How well do first-principles methods describe C10H15N3O8 (P1)?

### Volume
| source | value | notes |
|---|---|---|
| SevenNet-l3i5+D3(BJ) (machine-learned potential) | 8.541 Å³/atom | calculated |
| HSE06+D3 | 8.508 Å³/atom | calculated |
| vdW-DF2 | 8.919 Å³/atom | calculated |
| SevenNet-0+D3(BJ) (machine-learned potential) | 8.666 Å³/atom | calculated |
| r2SCAN+D3(BJ) | 8.377 Å³/atom | calculated |
| rVV10 | 8.533 Å³/atom | calculated |
| r2SCAN+rVV10 | 8.27 Å³/atom | calculated |
| PET-OMat-S+D3(BJ) (machine-learned potential) | 8.661 Å³/atom | calculated |
| experiment | 8.78 Å³/atom | 291 K, diffraction |